Calculated properties

| Formula | Symmetry | Case | Theory | Remark | Largest spin moment on one atom [μB] | experiment |
|---|---|---|---|---|---|---|
| Ba4Y2Co6O13 | Fmmm | - | PBE+U | - | 2.590 | - |
| La₂MnSiO₆ | P1̄ | - | r2SCAN meta-GGA | not the ground state | 4.147 | - |
| nickel tantalate | P1̄ | - | DFT (PBE) | - | 1.586 | NiTa2O6 (tri-rutile, P42/mnm): ordered moment 1.93 μB (for Ni, 2 K, neutron powder diffraction) |
| CuF2 | Pbca | +1% uniaxial strain along [100] | optB88-vdW | - | 0.612 | unstrained CuF2 (monoclinic distorted rutile, P21/c): ordered moment 0.75 μB (for Cu, neutron powder diffraction) |
| CoVP2O8 | P21/m | - | PBE+U | - | 2.760 | - |
| Ti₇Co₆B₈ | P6/m | - | DFT (PBE) | - | 0.000 | - |
| rutile cobalt difluoride | - | fixed MnF₂ cell | DFT (PBEsol) | - | 2.595 | unstrained CoF2 (P42/mnm): ordered moment 2.57 μB (for Co, at a low temperature) |
| LiReSbBi | I4/mmm | - | DFT (PBE) | doubtful | 0.215 | - |
| Mn₆PbO₈ | Fm3̄m | - | PBE+U | - | 4.350 | - |
| KNiVO4 | R-3 | - | r2SCAN meta-GGA | - | 1.640 | - |
| ordered MnSe₀.₅Te₀.₅ | Cm | - | AM05 | - | 4.292 | - |
| Lu₃CoO₆ | Cmc2₁ | - | PBE+U | - | 2.980 | - |
| ferrous selenide | Cmme | +1.2% biaxial strain parallel to (001) | LAK | - | 2.907 | - |
| Pb3Cr2Ge4O14 | P1 | - | r2SCAN meta-GGA | - | 2.780 | - |
| SrCaRu₂O₆ | Amm2 | -0.8% uniaxial deformation along [001] | AM05 | doubtful | 0.000 | - |
| Cs₃Co₂F₉ | P6₃/mmc | - | PBE+U | - | 3.230 | - |